DFT results

AlYB2O6 [C2/c] by r²SCAN0 -> formation enthalpy -3.20 eV atom⁻¹
TiCr4B10 [P-6m2] by r2SCAN meta-GGA -> formation enthalpy -0.47 eV atom⁻¹
Y4CN2 [P4122] by r²SCAN+rVV10 -> maximum on-site magnetic moment 0.02 μB, saturation magnetisation μ_0M_s 0.02 T, absolute DOS spin polarization at EF 41 %
Mo3AlN5 [P-31m] by r2SCAN meta-GGA -> density 6.98 g/cm³, E_compound − E_competing phases 103 meV per atom, cohesive energy Ec 5.63 eV atom⁻¹, total DOS at the Fermi energy 0.10 per eV per atom
Ni2Co [P-3m1] by r2SCAN meta-GGA -> formation enthalpy 0.00 eV atom⁻¹
Li3HTeO5 [P-1] by r2SCAN meta-GGA -> magnetic moment 0.00 μB/atom
Co4Mn2GeP [I41/amd] by r2SCAN meta-GGA -> average volume per atom 11.2 Å³/atom
PdV3Sb4 [Cmcm] by r2SCAN meta-GGA -> density 7.43 g/cm³, E_compound − E_competing phases 22 meV per atom, cohesive energy Ec 3.83 eV atom⁻¹, total DOS at the Fermi energy 0.10 per eV per atom
Cu2SnPS4F [P21] by r²SCAN+rVV10 -> density 4.21 g/cm³, E_compound − E_competing phases 44 meV per atom, cohesive energy Ec 3.86 eV atom⁻¹
Be4LiP3 [Cmcm], (010) surface plane by r2SCAN meta-GGA -> surface formation energy 0.46 J/m²
Fe6H [P4/nmm] by r2SCAN meta-GGA -> average volume per atom 10.4 Å³/atom
PdMnGe2 [P21/m] by r2SCAN meta-GGA (remark: the magnetic order is undecided) -> magnetic moment 0.72 μB/atom
Al10MgO16 [R3m] by the RPA on formation and cohesion (on r²SCAN's orbitals) -> atomisation energy per atom within the random phase approximation (RPA) 6.06 eV atom⁻¹, formation energy from exact exchange plus RPA correlation (EXX+RPA) -3.36 eV atom⁻¹
IrMnLa2N4 [Pnma] by r2SCAN meta-GGA -> formation enthalpy -0.97 eV atom⁻¹
PdTe4 [P21/m] by r²SCAN+rVV10 -> magnetic moment 0.00 μB/atom
YF3 [P21/m], spin polarization neglected by r²SCAN+rVV10 -> formation enthalpy -4.45 eV atom⁻¹ [experiment: YF3 (Pnma): formation enthalpy = -1718 kJ/mol (at 298 K)]
SrIn2Ge6As2 [P-3m1] by r²SCAN with spin-orbit coupling -> energy gap at the r²SCAN level with spin–orbit interaction 0.00 eV
GaPdS3 [Pnnm] by r²SCAN+rVV10 -> formation enthalpy -0.56 eV atom⁻¹
RuSF2 [P21] by r²SCAN+rVV10 -> average volume per atom 14.7 Å³/atom
ZrNbFe4 [F-43m] by DFT (PBEsol) -> bulk modulus 193 GPa
NiMnSc [Imma] by r2SCAN meta-GGA -> theoretical band gap 0.00 eV
MoIn2O5 [Cmcm] by r²SCAN+U -> average volume per atom 13.9 Å³/atom
AlFe3Mg7Ag7O3F27 [P3] by r2SCAN meta-GGA -> G-modulus 37 GPa, E-modulus 97 GPa
chalcopyrite MgSiAs2 [I-42d] by r²SCAN+rVV10 -> average volume per atom 23.2 Å³/atom